ZnGeCl₆ (R3̄, #148) / MACE-MPA-0 (machine-learned potential) / lowest optical phonon at the zone centre (negative if imaginary) 49.00 cm⁻¹
Ta₂MoIn intermetallic (Fm3̄m, #225) / PET-OMat-S (machine-learned potential) / lowest optical phonon at the zone centre (negative if imaginary) 85.19 cm⁻¹
cubic perovskite CaTiO₃ / DFT (PBEsol) / lowest optical phonon at the zone centre (negative if imaginary) -136.0 cm⁻¹ / mean electronic relative permittivity 6.315; vs lab value: CaTiO3 (Pnma): electronic permittivity = 5.7 (single crystal, infrared reflectivity fit)
WMoN₂ (tungsten molybdenum nitride) (P6₃/mmc, #194) / MACE-MPA-0 (machine-learned potential) / lowest optical phonon at the zone centre (negative if imaginary) 86.11 cm⁻¹
ScAlN2 (R-3m) / DFT (PBE) / lowest optical phonon at the zone centre (negative if imaginary) 159.4 cm⁻¹ / mean electronic relative permittivity 8.315
Li₂WO₄ (lithium tungsten oxide) (Fd3̄m, #227), under biaxial strain of -2.4% in the (001) plane / DFT (PBEsol) / lowest optical phonon at the zone centre (negative if imaginary) 98.07 cm⁻¹ / mean electronic relative permittivity 3.474
PbSc2NbO6 (R32) / MACE-MPA-0 (machine-learned potential) / lowest optical phonon at the zone centre (negative if imaginary) -251.0 cm⁻¹
Ba2ZrSnO6 (Fm-3m) / SevenNet-0 (machine-learned potential) / lowest optical phonon at the zone centre (negative if imaginary) 73.49 cm⁻¹
calcite-type ScBO₃ (R3̄c, #167) / r2SCAN meta-GGA / lowest optical phonon at the zone centre (negative if imaginary) 187.7 cm⁻¹
L12 ScGa3 (Pm-3m) / DFT-LDA / lowest optical phonon at the zone centre (negative if imaginary) 138.0 cm⁻¹
CsI (Fm-3m), -3% biaxial strain in the (001) plane / PBE+D3(BJ) / lowest optical phonon at the zone centre (negative if imaginary) 58.76 cm⁻¹
WSTe (P3m1) / optB88-vdW / lowest optical phonon at the zone centre (negative if imaginary) 104.6 cm⁻¹
MgHgO₂ (magnesium mercury oxide) (P3m1, #156) / MACE-MPA-0 (machine-learned potential) / lowest optical phonon at the zone centre (negative if imaginary) 40.99 cm⁻¹
InGaPAs (P3m1), -1.6% biaxial strain in the (0001) plane / GFN1-xTB (tight binding) / lowest optical phonon at the zone centre (negative if imaginary) 35.88 cm⁻¹
GeSiN₂ (R3m, #160) / PBE+D3(BJ) / lowest optical phonon at the zone centre (negative if imaginary) 144.3 cm⁻¹ / mean electronic relative permittivity 6.379 / long-wavelength refractive index (mean over directions) 2.526 / birefringence (extraordinary less ordinary index) -0.811
GeSi₂ (Imm2, #44), under biaxial strain of +0.8% in the (001) plane / DFT-LDA / lowest optical phonon at the zone centre (negative if imaginary) 105.1 cm⁻¹
La₂O₂Te (I4/mmm, #139), under biaxial strain of +2% in the (001) plane / DFT (PBE) / lowest optical phonon at the zone centre (negative if imaginary) 58.31 cm⁻¹ / mean electronic relative permittivity 7.011
BaSrHf₂O₆ (barium strontium hafnium oxide) (Imm2, #44) / SevenNet-l3i5 (machine-learned potential) / lowest optical phonon at the zone centre (negative if imaginary) 21.27 cm⁻¹
ScGaN₂ (scandium gallium nitride) (Pmmn, #59), in the ScInN₂ lattice / DFT (PBE) / lowest optical phonon at the zone centre (negative if imaginary) -180.5 cm⁻¹
PbSe (lead selenide), ultrathin sheet, biaxial strain ε∥ = +1.2% / PET-OMAD-S (machine-learned potential) / lowest optical phonon at the zone centre (negative if imaginary) 31.27 cm⁻¹
alpha-Zr, under biaxial strain of -1.2% in the (0001) plane / DFT-LDA / lowest optical phonon at the zone centre (negative if imaginary) 42.71 cm⁻¹
KAlF₄ (potassium aluminum fluoride) (Cmmm, #65) / SevenNet-0+D3(BJ) (machine-learned potential) / lowest optical phonon at the zone centre (negative if imaginary) 20.19 cm⁻¹
rutile MgF2 (P42/mnm), +0.8% uniaxial strain along [110] / DFT (PBE) / lowest optical phonon at the zone centre (negative if imaginary) 93.49 cm⁻¹ / mean electronic relative permittivity 1.970 / long-wavelength refractive index (mean over directions) 1.403; vs lab value: unstrained MgF2 (P42/mnm): refractive index = 1.378 (at 1000 nm, Kodak Irtran 1); unstrained MgF2 (rutile, P42/mnm): electronic permittivity = 1.9
Ge₂Si (I4̄m2, #119), under biaxial strain of -1% in the (001) plane / GFN1-xTB (tight binding) / lowest optical phonon at the zone centre (negative if imaginary) 67.63 cm⁻¹
Sc₃InYN₅ (scandium indium yttrium nitride) (I4mm, #107) / PET-OMAD-S (machine-learned potential) / lowest optical phonon at the zone centre (negative if imaginary) 103.1 cm⁻¹
In₂ClBr (P4/mmm, #123) / DFT (PBE) / lowest optical phonon at the zone centre (negative if imaginary) -36.28 cm⁻¹
Cr₂In intermetallic (I4/mmm, #139) / DFT-LDA / lowest optical phonon at the zone centre (negative if imaginary) 162.0 cm⁻¹
Fe₅Co₆Pt intermetallic (Pmmm, #47) / PET-OMat-S (machine-learned potential) / lowest optical phonon at the zone centre (negative if imaginary) 75.06 cm⁻¹
CuZnO₂ (copper zinc oxide) (P4̄m2, #115) / MACE-MPA-0 (machine-learned potential) / lowest optical phonon at the zone centre (negative if imaginary) 90.96 cm⁻¹
MgSnO₂ (magnesium tin oxide) (P3m1, #156), in the MgZnO₂ lattice / PET-OMat-S (machine-learned potential) / lowest optical phonon at the zone centre (negative if imaginary) 94.66 cm⁻¹
SnTiO₃ (tin titanium oxide) (Imma, #74) / MACE-MPA-0 (machine-learned potential) / lowest optical phonon at the zone centre (negative if imaginary) -171.1 cm⁻¹
LuTaN₂F₂ (P4̄m2, #115) / DFT (PBE) / lowest optical phonon at the zone centre (negative if imaginary) 50.92 cm⁻¹